Task: estimate the DFT (LDA) result for the Sn_Al defect in InAlO3 (No. 161) (1/8 substitution).
Answer: calculated largest gap near EF 2.081 eV and calculated occupied-unoccupied gap 0.000 eV

Task: estimate the DFT-PBEsol result for the Au_Zn defect (site 3 of 3) in ordered Hg0.4Zn0.6S (No. 8) (1/9 substitution).
Answer: calculated largest gap near EF 0.433 eV and calculated occupied-unoccupied gap 0.000 eV

In experiments on undoped Ca3WO6 (P21/c), the band gap is 3.6 eV (powder, diffuse reflectance).
Q: What does DFT-PBEsol give for V substituting for W (site 1 of 2) in Ca3WO6 (R-3) (1 in 4)?
A: The calculated largest gap near EF is 2.465 eV and the calculated occupied-unoccupied gap is 0.000 eV.

Task: estimate the DFT-r2SCAN result for the Ni_Li defect (next to 3 Bi) in Li2Ba2SbBi (No. 187) (1/8 substitution) (remark: doubtful: the moment doesn't fit the electron count, so bands are partly filled on this k-mesh).
Answer: calculated largest gap near EF 0.409 eV and calculated occupied-unoccupied gap 0.000 eV

Task: estimate the DFT-HSE06 result for the S_i^× defect in HgZn5S6 (No. 156) (48-atom supercell).
Answer: calculated largest gap near EF 2.371 eV and calculated occupied-unoccupied gap 2.371 eV

Q: What does GW (G0W0@r²SCAN) give for a neutral H interstitial in K2MnSe2 (Ibam) (30-atom cell) (remark: not the ground state)?
A: The calculated largest gap near EF is 2.517 eV and the calculated occupied-unoccupied gap is 2.517 eV.

Q: What does PBE0 give for the Cl_F defect (site 2 of 6) in Ag3SbF12 (No. 2) (1/24 substitution)?
A: The calculated largest gap near EF is 2.120 eV and the calculated occupied-unoccupied gap is 0.740 eV.

Task: estimate the HSEsol+SOC result for Ag2HgSnS2Se2 (C2).
Answer: calculated largest gap near EF 0.622 eV and calculated occupied-unoccupied gap 0.622 eV

Q: What does DFT-HSE06 give for the Cl_O defect in MoOBr4 (No. 79) (1/5 substitution)?
A: The calculated largest gap near EF is 0.496 eV, the calculated occupied-unoccupied gap is 0.140 eV, the total magnetic moment per cell is 1 μB and the maximum local spin moment is 0.729 μB.

Q: What does DFT-r2SCAN give for a neutral Be vacancy (site 1 of 4) in Be4CdZn3Te8 (P3m1) (48-atom cell) (remark: doubtful: the moment doesn't fit the electron count, so bands are partly filled on this k-mesh)?
A: The calculated largest gap near EF is 1.619 eV and the calculated occupied-unoccupied gap is 0.000 eV.

Q: What does DFT-HSE06 give for Au substituting for Ag (site 1 of 2) in BeAg2SiTe4 (I-4) (1 in 16)?
A: The calculated largest gap near EF is 1.750 eV and the calculated occupied-unoccupied gap is 1.750 eV.

Q: What does DFT-HSE06 give for Ba2RuO2Se2 (No. 12)?
A: The calculated largest gap near EF is 1.634 eV, the calculated occupied-unoccupied gap is 1.634 eV and the maximum local spin moment is 1.297 μB.

Q: What does DFT-HSE06 give for the Se_Cl defect (4-fold site) in ordered Rb0.5Li0.5Cl (No. 63) (1/24 substitution)?
A: The calculated largest gap near EF is 3.166 eV, the calculated occupied-unoccupied gap is 1.746 eV, the total magnetic moment per cell is 1 μB and the maximum local spin moment is 0.615 μB.

Q: What does DFT-HSE06 give for Cd6SSeTe4 (No. 8)?
A: The calculated largest gap near EF is 1.323 eV and the calculated occupied-unoccupied gap is 1.323 eV.

Task: estimate the PBEsol+SOC result for SiN2 (No. 205).
Answer: calculated largest gap near EF 5.209 eV and calculated occupied-unoccupied gap 5.209 eV

Task: estimate the HISS result for the In_Na^× defect in NaCd2InS4 (No. 121) (32-atom supercell).
Answer: calculated largest gap near EF 1.699 eV and calculated occupied-unoccupied gap 0.661 eV